Calculated properties

Compound  Symmetry  System  experiment  Functional  Result
CuBe4  I4/m  spin-orbit: if heavy  -  r2SCAN with the coupling to phonons  γ (r2SCAN, with SOC correction if any) 3.10 mJ/(mol K²)
zinc-blende gallium arsenide  F-43m  -  volume = 22.59 Å³/atom (diffraction)  r²SCAN  volume 22.7 Å3/atom
Sc5Sb4Se  I4/m  -  -  r²SCAN  formation energy per atom -1.26 eV/atom
wurtz-stannite Cu2MgSiSe4(1 1 0) surface  -  -  -  r²SCAN  E_surf 0.29 J/m²
CoNi2Ga2Ge  Ama2  -  -  r²SCAN  incompressibility 157 GPa
ZnGaPS  R3m  -  -  HSE06  minimum direct CB1–CB2 splitting near the CBM (HSE06, up to 5 eV) 0.24 eV
Sr2CoSbO6  P-1  -  -  r2SCAN+U  magnetic moment 0.00 μB per atom
Cr2RuB12  Pnnm  -  -  r²SCAN  magnetic moment 0.00 μB per atom
PbMoO4 (lead molybdate)  P2_1/c  -  PbMoO4 (scheelite type, I41/a): density = 6.9 g/cm³ (single crystal)  r2SCAN+U  ρ 7.27 g/cm3; decomposition energy (negative if stable) 53 meV/atom
TaNb3N4  P-6m2  -  -  r²SCAN  magnetic moment 0.00 μB per atom
CdCl2-type manganese(II) chloride  -  -  bulk modulus = 17.8 GPa  r2SCAN+U+rVV10  incompressibility 24 GPa
Al2O3 (alumina)  C2/m  -  Al2O3 (R-3c): volume = 8.47 Å³/atom (diffraction)  r²SCAN  volume 9.9 Å3/atom
InSiTe3  P-31m  -  -  HSE06  calculated smallest direct gap 1.26 eV
VP4 (vanadium tetraphosphide)  C2/c  -  -  r²SCAN  maximum on-site magnetic moment 1.62 μ_B; μ_0M_s 0.00 T; energy gain of the FM state over the most stable alternative spin configuration -145 meV per magnetic atom
Ta2GeSi3  P4mm  -  -  r²SCAN  ρ 9.64 g/cm3; decomposition energy (negative if stable) 115 meV/atom; atomisation energy per atom 5.94 eV/atom; total density of states (TDOS) at EF 0.26 per eV per atom
FeVF4  Cmmm  -  -  r2SCAN+U  maximum on-site magnetic moment 3.46 μ_B; μ_0M_s 0.16 T; energy gain of the FM state over the most stable alternative spin configuration -20 meV per magnetic atom
Li2Zn3GeP4  I-42m  -  -  r²SCAN  ρ 3.89 g/cm3; decomposition energy (negative if stable) 44 meV/atom; atomisation energy per atom 2.97 eV/atom
ZnIr2Se4  Fd-3m  temperature: 600, bands: hse06, carriers: electrons, doping: 19  -  AMSET without the carriers' screening of phonons (r2SCAN's bands fitted to HSE06's, with spin-orbit coupling)  thermoelectric power from AMSET for 10¹⁹ electrons/cm³ at 600 K -432 μV/K
Ti4Si2N7  P-3m1  -  -  r²SCAN  minimum principal-axis plasma energy ħω_p,min 0.15 eV; ratio of the second-largest to the largest principal plasma energy 1; solar absorptivity of a planar surface 45 %; visible light transmittance of a film 200 nm thick 8 %; −ε′/ε″ (555 nm) 0.00; reflectance at 555 nm 7 %
LiBeAs  P4/nmm  -  -  r²SCAN  magnetic moment 0.00 μB per atom
NaLa2Ga3GeAs4O2  P2_1/m  -  -  HSE06  calculated band gap 0.75 eV
tetragonal cerium vanadate  I4_1/amd  -  volume = 14.73 Å³/atom (diffraction)  r2SCAN+U  volume 14.7 Å3/atom
LiSn4  P-6m2  -  -  r²SCAN  incompressibility 47 GPa
(SF3)(BF4)  P23  -  (SF3)(BF4) (Pnma): volume = 13.77 Å³/atom (diffraction)  HSE06+D3  volume 16.0 Å3/atom